Calculated properties

| Compound | Space group | Method | Remark | Result | experiment |
|---|---|---|---|---|---|
| MnPS₃ | C2/m, #12 | PBE0 | - | volume 23.5 Å³ per atom | - |
| I₃KO₁₃V₂ | Ima2, #46 | r2SCANh | - | volume 15.1 Å³ per atom | volume = 15.30 Å³/atom (293 K, diffraction) |
| CsCl-type RuZr | - | PBEsol | - | lattice constant a 3.231 Å | a = 3.25 Å (CsCl type) |
| galenobismutite (Bi₂PbS₄) | - | r2SCAN+D3 | - | elastic constant C33 74.8 GPa; elastic constant C44 38.9 GPa; elastic constant C66 22.6 GPa | - |
| B2 AlPd | - | r2SCAN | - | volume 14.2 Å³ per atom | - |
| rock-salt LaS | Fm3̄m, #225 | r2SCAN | - | formation energy -2.44 eV per atom | formation enthalpy = -109 kcal/mol (298 K) |
| GeHfO₄ | I4₁/a, #88 | revPBE | - | lattice constant a 4.922 Å; lattice constant c 10.725 Å | a = 4.849 Å (scheelite, X-ray diffraction) |
| orthorhombic O₃PbSr | Pnma, #62 | PBE+D3 | - | volume 15.0 Å³ per atom | volume = 14.54 Å³/atom (diffraction) |
| MoPt2-type VPt2 | Immm | r2SCANh | in its own antiferromagnetic order | net magnetic moment 0.00 μB per atom | - |
| CsLiO₄S | Pnma, #62 | rev-vdW-DF2 | - | volume 16.1 Å³ per atom | volume = 16.25 Å³/atom (diffraction) |
| demicheleite-(Cl) (BiClS) | - | BLYP | it relaxed far from the starting structure | formation energy -0.66 eV per atom | formation enthalpy = -208 kJ/mol (give or take 0.023, at 298 K, from decomposition pressures) |
| hexagonal InN | - | revPBE | - | volume 16.4 Å³ per atom | volume = 15.39 Å³/atom (diffraction) |
| C14 Mn₂Ta | - | PET-OMat (a learned potential that was trained on PBE), at its own relaxed structure and not DFT's | - | formation energy -0.23 eV per atom | formation enthalpy = -43.51 kJ/mol (C14 Laves, MgZn2-type, high-temperature direct synthesis calorimetry) |
| triclinic Ag₂Mo₂O₇ | - | PBE0 | it relaxed far from the starting structure | formation energy -1.45 eV per atom | - |
| Cs₂Ge₃S₈Zn | P2₁/c, #14 | vdW-DF3-opt2 | it relaxed far from the starting structure | formation energy -0.77 eV per atom | - |
| orthorhombic perovskite F₃MnNa | - | r2SCAN+D4 | - | elastic constant C33 96.1 GPa; elastic constant C44 21.6 GPa; elastic constant C66 28.0 GPa | - |
| cubic SrTiO3 | Pm-3m | r2SCAN | the highest polar mode's | TO phonon at Γ 536 cm⁻¹ | - |
| ferberite (FeO₄W) | P2/c, #13 | rVV10 | - | calculated band gap 0.08 eV | - |
| tetragonal spinel Mn₂O₄Zn | - | PBE+U | the highest of several in any direction | LO phonon at Γ 665 cm⁻¹ | - |
| rutile ZnF2 | P42/mnm | r2SCAN+D3 | the highest polar mode's | TO phonon at Γ 397 cm⁻¹ | - |
| Al₂Ca₃O₁₂Si₃ | Ia3̄d, #230 | B3LYP | - | Debye temperature 816 K | Debye temperature = 819 K (298 K, from elastic constants) |
| CeIn₅Rh | P4/mmm, #123 | AM05 | - | volume 22.7 Å³ per atom | - |
| F₅Mo | C2/m, #12 | HSE06 | it relaxed far from the starting structure | calculated least direct gap 2.57 eV | - |
| hcp Gd | - | r2SCAN+rVV10 | - | lattice constant a 3.616 Å; lattice constant c 5.864 Å | a = 3.636, c = 5.782 Å (hcp) |